Q: What does r²SCAN+rVV10 give for tetragonal manganese zinc nitride Mn₇ZnN₂ (P4/mmm)?
A: The average volume per atom is 12.0 Å³ per atom.

Task: estimate the r²SCAN+rVV10 result for hexagonal yttrium hafnium antimonide Y₃HfSb₅ (P6₃/mcm).
Answer: average volume per atom 25.7 Å³ per atom

Q: What does r²SCAN+rVV10 give for cubic K₆OTe₂ (Fm-3m)?
A: The average volume per atom is 32.7 Å³ per atom.

Q: What does r²SCAN give for tetragonal Sc₃MgCd₄ intermetallic (I4/mmm)?
A: The average volume per atom is 21.3 Å³ per atom.

Task: estimate the r²SCAN result for trigonal calcium magnesium oxide Ca₂MgO₃ (P-3m1).
Answer: average volume per atom 12.2 Å³ per atom

Q: What does r²SCAN give for monoclinic Cr₃Ir₇ intermetallic (C2/m) (spin-restricted)?
A: The average volume per atom is 13.4 Å³ per atom.

Task: estimate the r²SCAN+rVV10 result for cubic magnesium zinc titanium telluride Mg₂₄Zn₇TiTe₃₂ (P-43m).
Answer: average volume per atom 32.2 Å³ per atom

Task: estimate the r²SCAN result for orthorhombic SrIr intermetallic (Cmcm).
Answer: average volume per atom 27.9 Å³ per atom

Q: What does r²SCAN+D4 give for monoclinic LaSbS₃ (P2₁/c)?
A: The average volume per atom is 28.2 Å³ per atom.

Task: estimate the r²SCAN result for orthorhombic ZnInGeAs₃ (C222₁).
Answer: average volume per atom 24.4 Å³ per atom

Experimentally, SrZrO3 (Pnma) has a volume of 13.79 Å³/atom (diffraction).
Q: What does r²SCAN0 give for orthorhombic strontium zirconium trioxide (Pnma)?
A: The average volume per atom is 13.7 Å³ per atom.

Q: What does r²SCAN give for La2Co2Ga (Immm)?
A: The average volume per atom is 21.2 Å³ per atom.

Task: estimate the r²SCAN+rVV10 result for triclinic Bi₇AuAs₈S₂₄ (P1).
Answer: average volume per atom 23.8 Å³ per atom

Q: What does r²SCAN give for monoclinic barium neptunium niobium oxide Ba₂NpNbO₆ (C2/m)?
A: The average volume per atom is 15.7 Å³ per atom.

Task: estimate the r²SCAN+U result for triclinic yttrium cobalt tungsten oxide YCoW₂O₈ (P-1).
Answer: average volume per atom 11.7 Å³ per atom

Q: What does r²SCAN give for Nb2AuAl3 (P63/mmc)?
A: The average volume per atom is 16.0 Å³ per atom.

Q: What does r²SCAN+U give for triclinic strontium nickel tantalum oxide Sr₁₅Ni₁₆TaO₄₈ (P1)?
A: The average volume per atom is 12.2 Å³ per atom.

Q: What does r²SCAN+U give for triclinic scandium vanadium oxide Sc₇V₉O₂₄ (P1)?
A: The average volume per atom is 11.1 Å³ per atom.

Task: estimate the r²SCAN result for GeSiTe3 (P21/c).
Answer: average volume per atom 36.4 Å³ per atom

Task: estimate the r²SCAN result for VBe8Sn3Si4P16 (I-4).
Answer: average volume per atom 18.0 Å³ per atom

Task: estimate the r²SCAN+rVV10 result for hexagonal Hf₆NiGa₂ intermetallic (P-62m).
Answer: average volume per atom 19.0 Å³ per atom

Q: What does HSE give for rhombohedral CuGeAsSe (R3m)?
A: The average volume per atom is 21.9 Å³ per atom.

Measurements on NbPSe (Immm) find a volume of 17.15 Å³/atom (diffraction).
Task: estimate the GGA-PBEsol result for NbPSe (Immm).
Answer: average volume per atom 17.0 Å³ per atom

Q: What does r²SCAN+rVV10 give for Mg2CdO3 (P-3m1)?
A: The average volume per atom is 10.4 Å³ per atom.

Q: What does r²SCAN give for orthorhombic Hf₂Ir intermetallic (Pnma) (spin-restricted)?
A: The average volume per atom is 19.9 Å³ per atom.

As measured, Zr3Cu4Si2 (P-62m) has a volume of 15.55 Å³/atom (diffraction).
Q: What does r²SCAN give for hexagonal zirconium copper silicide Zr₃Cu₄Si₂ (P-62m)?
A: The average volume per atom is 15.4 Å³ per atom.

Q: What does rev-vdW-DF2 give for orthorhombic ScAsTe₄ (Pmn2₁) (spin-restricted)?
A: The average volume per atom is 31.1 Å³ per atom.

Task: estimate the HSE result for orthorhombic BaAu₂SiSe₄ (I222).
Answer: average volume per atom 28.2 Å³ per atom

When SrCO3 (Pnma) is measured, the volume is 12.76 Å³/atom (diffraction).
Q: What does r²SCAN+rVV10 give for strontianite (SrCO3) (Pnma)?
A: The average volume per atom is 12.7 Å³ per atom.

Q: What does r²SCAN give for triclinic Co₇Ge₈TaTe₈ (P1)?
A: The average volume per atom is 18.5 Å³ per atom.

Task: estimate the r²SCAN+rVV10 result for rhombohedral ordered Cd₀.₂Zn₀.₈S (R3m).
Answer: average volume per atom 20.4 Å³ per atom

Q: What does r²SCAN+rVV10 give for Zn2BeTe3 (Cc)?
A: The average volume per atom is 26.1 Å³ per atom.